{"compound": "La5 Sb8 Y3", "space_group": "#166", "method": "r2SCAN meta-GGA", "a-axis lattice constant [Å]": 9.102, "lattice parameter c [Å]": 22.26, "D_calc [g/cm³]": 6.037, "avg. NN distance rNN [Å]": 3.189}
{"compound": "orthorhombic nickel germanide", "experimental value": "a = 5.4, b = 3.45, c = 5.85 Å (powder, X-ray diffraction, on the paper's own axes)", "method": "r2SCAN meta-GGA", "a-axis lattice constant [Å]": 5.293, "lattice parameter b [Å]": 3.458, "lattice parameter c [Å]": 5.808, "D_calc [g/cm³]": 8.207, "avg. NN distance rNN [Å]": 2.324, "minimum distance from Ge to its nearest neighbors [Å]": 2.324}
{"compound": "Mn1 O4 Ti1 V1", "space_group": "#8", "method": "r2SCAN meta-GGA", "a-axis lattice constant [Å]": 10.55, "lattice parameter b [Å]": 2.967, "lattice parameter c [Å]": 5.419, "D_calc [g/cm³]": 4.885, "avg. NN distance rNN [Å]": 1.988, "β (conventional cell) [deg]": 119.3}
{"compound": "Cu4 Ti3", "space_group": "#139", "system": "-1.2% biaxial strain in the (001) plane", "experimental value": "unstrained Cu4 Ti3 (tetragonal, I4/mmm): a = 3.13, c = 19.94 Å", "method": "r2SCAN meta-GGA", "a-axis lattice constant [Å]": 3.079, "lattice parameter c [Å]": 20.07, "D_calc [g/cm³]": 6.943, "avg. NN distance rNN [Å]": 2.561, "minimum distance from Ti to its nearest neighbors [Å]": 2.602, "d_max from Ti to its first coordination shell [Å]": 3.188}